First-principles data

compound	space group	functional	remark	result	experimental value
Fe10O11F9	Pm, #6	r2SCAN+U shifted to the HSE06 gap	-	refractive index at long wavelengths 2.18; electronic permittivity 4.77; refractive index at 589 nm 2.69; birefringence at long wavelengths 0.371; birefringence at 589 nm 1.343; onset of direct absorption at 1 per μm 2.03 eV	-
Zn4TlP3 (zinc thallium phosphide)	R-3m, #166	r²SCAN	-	states at Fermi level with spin-orbit coupling 0.08 per eV per atom	-
Na2AgPaS4 (sodium silver protactinium sulfide)	P2/m, #10	r²SCAN	-	volume 22.1 Å³/atom	-
Ce-Pt-In-Sn compound Ce3Pt3InSn2	Amm2, #38	r²SCAN	-	resistivity times mean free path along worst axis 78.0 ×10⁻¹⁶ Ω m²	-
Ba5As2OS	Cmc2_1, #36	r2SCAN+rVV10	-	volume 32.4 Å³/atom	-
Zn2Ti2SnO7 (zinc titanium tin oxide)	Cmc2_1, #36	r²SCAN	-	nearest neighbours (Ti–O) 1.77 Å; nearest neighbours (Zn–O) 1.94 Å; nearest neighbours (Sn–O) 2.17 Å	-
Hf2AlN MAX phase	P6_3/mmc, #194	r²SCAN	-	wavelength (dip in reflectance) 580 nm; reflectance (dip in reflectance) 45 %	-
Ca-Bi compound CaBi2	Cmcm, #63	r2SCAN+rVV10	metallic, and in good metals electrons carry most of the heat	electronic thermal conductivity by Wiedemann Franz at 300 K (PBEsol + spin-orbit coupling) 13 W/(m K); bulk over shear modulus 2.15; longitudinal sound speed 2.88 km/s; transverse sound speed 1.54 km/s; mean sound speed 1.72 km/s; Debye temperature 164 K; minimum lattice thermal conductivity 0.34 W/(m K)	Debye temperature = 157 K (orthorhombic ZrSi2 type, single crystal, calorimetric, low-temperature specific heat in 500 Oe)
FeInGaF6 (iron indium gallium fluoride)	C2, #5	r2SCAN+U	-	electrons per atom (filled shells, Ga 4s) 0.4; band centre from the valence band top (filled shells, Ga 4s) -8.28 eV; electrons per atom (filled shells, Ga 4p) 0.6; band centre from the valence band top (filled shells, Ga 4p) -6.32 eV; electrons per atom (filled shells, F 2p) 5.6; band centre from the valence band top (filled shells, F 2p) -5.14 eV	-
RaMnPoO6	P312, #149	r²SCAN	-	formation energy -1.76 eV/atom	-
Sc4P3S	Pm-3m, #221	r²SCAN	-	bulk modulus 105 GPa	-
Ti6Co2Pt	Immm	r²SCAN	-	states at the Fermi level 0.88 per eV per atom	-
Ca-Zn-Sn compound Ca6Zn5Sn	Immm, #71	r²SCAN	-	width of hyperbolic range 0.00 eV; mean interband ε2 from 800 to 2500 nm 22	-
Sr2AgGe2 (strontium silver germanide)	C2/m, #12	r²SCAN	-	mean Bader basin volume (Sr) 20.6 Å³; mean Bader basin volume (Ag) 27.0 Å³; mean Bader basin volume (Ge) 32.7 Å³	-
Mg2RuH4 (magnesium ruthenium hydride)	Cmcm, #63	r²SCAN	-	bulk modulus 71 GPa	-
SrZn4Si3 (strontium zinc silicide)	P4/mmm, #123	r²SCAN	-	interband ε2 (0.5 eV) 54; interband ε2 (0.75 eV) 20; interband ε2 (1 eV) 11; interband ε2 (1.25 eV) 10; interband ε2 (1.5 eV) 16; interband ε2 (2 eV) 26	-
Pd6PtCu	P4/mmm	r²SCAN	-	mean Bader charge (Pd) -0.01 e; mean Bader charge (Pt) -0.20 e; mean Bader charge (Cu) 0.29 e	-
Cs2Li2CeO4 (cesium lithium cerium oxide)	C2/m, #12	r²SCAN	-	mean Bader charge (Cs) 0.79 e; mean Bader charge (Li) 0.88 e; mean Bader charge (Ce) 2.26 e; mean Bader charge (O) -1.40 e	-
Mg-Nb-Fe compound MgNb3Fe8	R3m, #160	r²SCAN	-	states at the Fermi level per eV per atom of its element (Nb 4d) 1.29; states at the Fermi level per eV per atom of its element (Fe 3d) 0.60	-
NaTl3(SeO3)2	P-3m1, #164	r2SCAN shifted to the HSE06 gap	-	refractive index at long wavelengths 2.02; electronic permittivity 4.07; refractive index at 589 nm 2.08; birefringence at long wavelengths 0.018; birefringence at 589 nm 0.007; Abbe number 21	-
La-Ag-Zn compound La3Ag4Zn4	Immm, #71	r²SCAN	-	mean Bader basin volume (La) 24.0 Å³; mean Bader basin volume (Ag) 23.2 Å³; mean Bader basin volume (Zn) 19.7 Å³	-
C7H8O2S2	P2_1/c, #14	r2SCAN+rVV10	-	energy above hull 240 meV/atom; cohesive energy 4.61 eV/atom; density 1.69 g/cm³	-
Rb2Y2ZrSe6	C2/m	r2SCAN+rVV10	-	formation energy -1.91 eV/atom	-
SrFeNiAs2 (strontium iron nickel arsenide)	I-4m2, #119	r²SCAN	-	quadrupole coupling size (As) 31.4 MHz; highest NQR line (As) 17.9 MHz	-